DFT results

formula, space group, functional, volume [Å^3/atom], experimental value
Si6O7Cl10, P2_1/m, r²SCAN+rVV10, 21.0, "volume 22.41 Å³/atom (203 K, diffraction)"
C15H12O7, P-1, r²SCAN+rVV10, 9.4, -
Ni3Al2, P6_3/mmc, r2SCAN, 12.6, -
LaTc2Si2B, P4/mmm, r2SCAN, 16.1, -
SrAu2Al3, C2/m, r2SCAN, 20.3, -
Sc2NbRh5B2, P4/mbm, r2SCAN, 13.7, -
Ba2Ir2InSn3, Cm, r2SCAN, 26.8, -
Nb3Pd2, I4/mmm, r2SCAN, 16.5, -
Al3TiN4, Pm-3m, r2SCAN, 8.7, -
FeRhPd, I4mm, r2SCAN, 14.0, -
C12H9CoO4, C2/c, r²SCAN+rVV10, 9.0, -
PdTeI, P4_2/mmc, r²SCAN+rVV10, 29.3, -
Y2TiGaN, P4/mmm, r2SCAN, 19.0, -
Ac2AgOsO8, P-1, r2SCAN, 14.2, -
BaAuZn3, I4mm, r2SCAN, 22.2, -
Y3Rh8Zn, R3m, r2SCAN, 17.0, -
RbCuMoCl6, C2, r²SCAN+U+rVV10, 28.0, -
Sc4PN2, Cmcm, r2SCAN, 14.5, -
Ti6AuAs2, P-62m, r2SCAN, 16.6, -
Pd7ZnBi2As2, C2/m, r2SCAN, 18.8, -
Rb2RuTe3O12, R-3m, r2SCAN, 14.4, -
K2NdP5O15, Cc, r2SCAN, 14.1, -
TaV2Sb, Ama2, r2SCAN, 16.1, -
LaCoGa5, P4/mmm, r2SCAN, 18.5, -
LiSc2Te3, Immm, r²SCAN+rVV10, 25.2, -
Cs2BaCdBr6, P2_1/c, r²SCAN+rVV10, 38.5, -
RaLaCrTiO6, F-43m, r²SCAN+U, 12.5, -
CrFeB, C2/m, r2SCAN, 9.4, -
RbTlSnCl6, P-31c, r²SCAN+rVV10, 31.8, -
Pd8Au2Ge, C2/m, r2SCAN, 15.4, -
C12H10CoKN10, C2/c, r²SCAN+rVV10, 11.7, "volume 12.08 Å³/atom (93 K, diffraction)"
LaIr2Ge, I41/amd, r2SCAN, 19.8, -